DFT results

According to PBE, CdHgSeTe in Pmm2 (-3% biaxial strain in the (001) plane, other dimensions held) has a strain energy E_s of 17.50 meV/atom and an average in-plane stress (σ_xx + σ_yy)/2 (tensile > 0) of -2.921 GPa.
According to PBEsol, Ni2In3 in P-3m1 ((11-20) in-plane biaxial strain of +1.5%) has an atomic volume of 17.5 Å3/atom. Experimentally, unstrained Ni2In3 (P-3m1) has a volume of 17.65 Å³/atom (diffraction).